Simulation summary

## Pu₂MgRu (P4/mmm)
GGA-PBE results
mean atomic volume: 23.1 Å3/atom

## Ag₄Zr₃O₈ (R3̄m)
GGA-PBE results
mean atomic volume: 15.7 Å3/atom

## TaWOs₃Ir₃ (P6₃/mmc)
r²SCAN results
mean atomic volume: 14.7 Å3/atom

## CrO(OH) (R3m)
r²SCAN results
mean atomic volume: 8.7 Å3/atom
observed: volume = 8.56 Å³/atom (300 K, diffraction)

## Cs₄CdSe₃ (P6̄)
r²SCAN results
mean atomic volume: 41.8 Å3/atom

## Sr₂Pd (Pnma)
r²SCAN results
mean atomic volume: 32.7 Å3/atom

## LuBi₂O₄I (P4/mmm)
vdW-DF-cx results
mean atomic volume: 17.8 Å3/atom
observed: volume = 17.89 Å³/atom (diffraction)

## Ca₂MnOsO₆ (P2₁/m)
r²SCAN results
mean atomic volume: 11.3 Å3/atom

## LuMg₂RuO₆ (R3)
r²SCAN results
mean atomic volume: 11.1 Å3/atom

## BaLaPt₂ (Fm3̄m)
GGA-PBE results
mean atomic volume: 26.1 Å3/atom

## CrSBr (F4̄3m)
r2SCAN+rVV10 results
mean atomic volume: 22.0 Å3/atom

## NaSbF₆ (R3̄)
GGA-PBE results
mean atomic volume: 18.3 Å3/atom
observed: NaSbF6 (Fm-3m): volume = 17.13 Å³/atom (diffraction)

## SrAgSF (P4/nmm)
r²SCAN results
mean atomic volume: 18.8 Å3/atom

## Rb₃NaHf₂S₆ (C2/m)
r²SCAN results
mean atomic volume: 25.2 Å3/atom

## KAgCrO₄ (Cmcm), spin polarisation off
r2SCAN+U results
mean atomic volume: 15.3 Å3/atom

## LiNiCrF₆ (P4₂nm)
r2SCAN+U results
mean atomic volume: 10.7 Å3/atom

## Ti₂NiIr (Fm3̄m)
r²SCAN results
mean atomic volume: 14.2 Å3/atom

## vacancy-ordered double perovskite Rb2PtCl6 (Fm-3m)
GGA-PBE results
mean atomic volume: 29.8 Å3/atom
observed: volume = 26.82 Å³/atom (diffraction)

## NbNi₂Be₃ (R3m)
r²SCAN results
mean atomic volume: 10.3 Å3/atom

## SrAuSi3 (I4mm)
r²SCAN results
mean atomic volume: 19.4 Å3/atom

## Y2ScAl3 (P63/mmc), no spin
r²SCAN results
mean atomic volume: 22.2 Å3/atom

## NaCa₃Ag₂As₃ (Amm2)
GGA-PBE results
mean atomic volume: 22.6 Å3/atom

## AlSi₃C₄H (P3̄m1)
r²SCAN results
mean atomic volume: 10.4 Å3/atom

## LaMnGe3 (P63/mmc)
r²SCAN results
mean atomic volume: 20.1 Å3/atom